Computed values

3R-WS2 (R3m)
functional: rVV10
volume per atom: 19 A^3/atom
lab value: volume = 17.74 Å³/atom (diffraction)

Na3TeF (#221), at a pressure of 2 GPa
functional: PBEsol
lowest zone-centre optic mode frequency (negative when imaginary): 120.9 1/cm
average ε_∞: 4.171
orientationally averaged refractive index in the long-wavelength limit: 2.042
extraordinary minus ordinary refractive index: 0.000

BaSbO3 (R-3)
functional: vdW-DF2
remark: without LO-TO splitting
highest-frequency Γ mode without LO–TO splitting: 515 1/cm
lab value: BaSbO3 (breathing-distorted cubic perovskite, Fm-3m): highest zone-centre phonon = 672 cm⁻¹ (powder, Raman scattering)

AuCuGa (#156)
functional: PBEsol
remark: without LO-TO splitting
highest-frequency Γ mode without LO–TO splitting: 192 1/cm

K2GaH5 (P4/mmm)
functional: AFQMC
E_coh per atom: 2.204 eV atom⁻¹

ScAuO2 (#166)
functional: BEEF-vdW
remark: without LO-TO splitting
highest-frequency Γ mode without LO–TO splitting: 618 1/cm

Ta2MoSi (#40)
functional: PET-MAD-S 1.6 (machine-learned potential)
Voigt–Reuss–Hill shear modulus: 114.1 GPa
E_Hill: 283.7 GPa
polycrystalline Poisson's ratio ν (Hill average): 0.243
longitudinal wave speed c_L in a polycrystal: 5.136 km/s
v_t (polycrystal): 2.991 km/s
Debye temperature derived from elastic moduli: 393.5 K

NbCo2Cu (#225), under biaxial strain of -0.75% in the (001) plane
functional: mBEEF
volume per atom: 12 A^3/atom

ScSeF (C2/m)
functional: GW (G0W0@r2SCAN)
calculated lowest direct band-gap energy E_dir: 3.266 eV

BaPdLiGa (#160)
functional: HSE06
incompressibility: 40 GPa

CaYC4 (Cmmm)
functional: PBEsol
density of states within about 0.2 eV of the Fermi energy: 0.151 states/eV per atom
Voigt–Reuss–Hill shear modulus: 38.87 GPa
E_Hill: 102.5 GPa
polycrystalline Poisson's ratio ν (Hill average): 0.318
longitudinal wave speed c_L in a polycrystal: 6.463 km/s
v_t (polycrystal): 3.339 km/s

Ta2W2Mo (#107)
functional: HSE06
volume per atom: 16 A^3/atom

Ni2CuSn (#139)
functional: r2SCAN
E_f: -0.1 eV atom⁻¹

Sr2TeBr2 (#166)
functional: LDA
lowest zone-centre optic mode frequency (negative when imaginary): 56.76 1/cm
average ε_∞: 4.280
orientationally averaged refractive index in the long-wavelength limit: 2.069
extraordinary minus ordinary refractive index: -0.167

PtV2S4Se2 (#12)
functional: r2SCAN+D3(BJ)
density of states within about 0.2 eV of the Fermi energy: 0.208 states/eV per atom

InGa2BAs3P (#8)
functional: MGGAC
calculated bandgap energy: 0.9 eV